As measured, K2PtS2 (Immm) has a volume of 23.82 Å³/atom (diffraction). PET-OMat-S (machine-learned potential) predicts that K2PtS2 (space group Cmc21, #36) has a volume of 25.6 Å³ per atom.